Simulation summary

With r²SCAN, we obtain for FeSrNO₂ (P4/mmm) a density of states within about 0.2 eV of the Fermi level of 0.432 states/eV per atom, a spin polarisation near the Fermi level of 46.45 % and a largest spin moment on one atom of 2.850 μB.
Calculations on HfCuNaN₂ (P-4m2) with PBE yield a volume of 15.8 Å³ per atom.
Calculations on ordered In₀.₇₅Ga₀.₂₅Se₀.₅S₀.₅ (P3m1) (+3% biaxial strain parallel to (0001)) with PBE+D3(BJ) yield an energy relative to the unstrained cell of 11.44 meV/atom and a mean in-plane stress, positive in tension of 2.186 GPa.
With PBEsol, we obtain for Ni₇CoSiGe₇ (Cm) (+2.25% biaxial strain parallel to (100)) a lattice constant a of 10.34 Å, a lattice constant b of 6.921 Å, a lattice constant c of 5.887 Å, a density of 7.935 g/cm³, a mean distance to the nearest neighbour of 2.322 Å and a shortest distance from Ni to its first shell of neighbours of 2.266 Å.
Calculations on A-type yttria (P-3m1) with PW91 (remark: without LO-TO splitting) yield a highest zone-center phonon of 496 cm⁻¹. In the lab, Y2O3 (Ia-3) shows a highest zone-centre phonon of 592 cm⁻¹ (powder, Raman).
With PBE+D3(BJ), we obtain for 1T-TiSe2 (P-3m1) (-0.8% biaxial strain in the (0001) plane) (remark: without LO-TO splitting) a highest zone-center phonon of 318 cm⁻¹.
With PBEsol, we obtain for L12 TiZn3 (Pm-3m) a volume of 14.3 Å³ per atom. When it is measured, the volume is 15.20 Å³/atom (diffraction).
Calculations on a 2D form of ordered TiSe₁.₅S₀.₅ (in-plane εxx = εyy = +3%) with PBE+rVV10L yield a computed smallest direct gap of 0.746 eV.